{"formula": "GeHfO4", "sg": "P21/c", "xc": "r²SCAN", "cell volume per atom [A^3/atom]": 10.9, "expt.": "GeHfO4 (I41/a): volume = 10.34 Å³/atom (diffraction)"}